We ran HSE06 on the orthorhombic Sc2TiRu3Si3(010) surface [No. 38] (t_film = 11.6 Å) and found that its calculated energy gap is 0.0 eV.
When V5Ge [Cmmm] is calculated with r²SCAN-L, the calculated energy gap is 0.0 eV.
We ran r²SCAN+rVV10 on Fe4Co3 [R-3m] and found that its calculated energy gap is 0.0 eV.
We ran SOGGA11 on trigonal CuRhAl3 [No. 156] and found that its calculated energy gap is 0.0 eV.
When ScSe2 [C2/m] is calculated with r²SCAN+rVV10, the calculated energy gap is 0.3 eV.
When In2PSb [Cm] is calculated with HSE06, the calculated energy gap is 0.5 eV.
When cubic Ba2MgH6 [No. 225] is calculated with HSE06, the calculated energy gap is 3.4 eV.
When the orthorhombic CaYCu2Ga4(110) surface [No. 38] (t_film = 8.9 Å) is calculated with HSE06, the calculated energy gap is 0.0 eV.
We ran DD-r²SCANH on Zn6TeS5 [P31m] and found that its calculated energy gap is 3.2 eV.
We ran HSE03 on rhombohedral YMoW3Cu3O12 [No. 148] (remark: doubtful) and found that its calculated energy gap is 0.7 eV.
We ran PBEsol on the monoclinic Pd2Au(001) surface [No. 15] (t_film = 11.6 Å) and found that its calculated energy gap is 0.0 eV.
When the orthorhombic MgScZn3(001) surface [No. 63] (t_film = 4.3 Å) is calculated with r2SCAN, the calculated energy gap is 0.0 eV.
We ran HISS+SOC on chalcopyrite Ga0.5Al0.5As and found that its calculated energy gap is 2.2 eV.
We ran HSE06 on the (10-10) surface of WCo5 [P-62m] (7.5 Å film) and found that its calculated energy gap is 0.0 eV.
When the rhombohedral Au2Cu3(0001) surface [No. 166] (t_film = 3.6 Å) is calculated with HSE12, the calculated energy gap is 0.0 eV.
When Zn2In4Se7S [Pm] is calculated with LDA, the calculated energy gap is 0.0 eV.
When Nb2SnO6 [C2/c] is calculated with HSE06, the calculated energy gap is 2.7 eV. In the lab, it shows a band gap of 2.3 eV.
When the (100) surface of GaAl2AsSb2 [I-4m2] (10.6 Å film) is calculated with PBEsol+D3(BJ), the calculated energy gap is 0.5 eV.
We ran r2SCAN on trigonal CoSeS [No. 156] and found that its calculated energy gap is 0.0 eV.
When a nanosheet of tetragonal FeMoO4Cl [No. 129] (N = 2 layers) is calculated with HSE03 (remark: not the ground state), the calculated energy gap is 2.6 eV.
When Hf2ZrTiN4 [R-3m] is calculated with rev-vdW-DF2, the calculated energy gap is 0.0 eV.
When hexagonal LaZnAsN [No. 186] is calculated with PBEsol, the calculated energy gap is 0.0 eV.
We ran HSE06 on the monoclinic Nb5In2(100) surface [No. 12] (t_film = 9.9 Å) and found that its calculated energy gap is 0.0 eV.
We ran PBEsol on the tetragonal Mg2Rh(110) surface [No. 139] (t_film = 8.9 Å) and found that its calculated energy gap is 0.0 eV.
When the tetragonal Ti2NbRu3(101) surface [No. 123] (t_film = 8.7 Å) is calculated with HSE06, the calculated energy gap is 0.0 eV.
When monoclinic ordered Sb2Se0.5Te2.5 [No. 10] is calculated with HSE06+D3, the calculated energy gap is 0.3 eV.
We ran r2SCAN on the rhombohedral Pt2NiGe4(11-20) surface [No. 166] (t_film = 9.8 Å) and found that its calculated energy gap is 0.0 eV.
When the (10-10) surface of V2FePt6 [P-62m] (12.7 Å film) is calculated with PBEsol (remark: not the ground state; doubtful), the calculated energy gap is 0.0 eV.
When CaYPt4In2 [P-6m2] is calculated with HSE12, the calculated energy gap is 0.0 eV.
We ran vdW-DF3-opt2 on orthorhombic ordered Cd0.5Hg0.5S [No. 26] (remark: doubtful: the gap is so narrow that the bands may be crossed or inverted) and found that its calculated energy gap is 0.1 eV.
We ran PBE0-1/3 on monoclinic SrZrSbAsO8 [No. 8] and found that its calculated energy gap is 6.5 eV.
When rhombohedral MgCd2ZnS4 [No. 160] is calculated with WC, the calculated energy gap is 1.5 eV.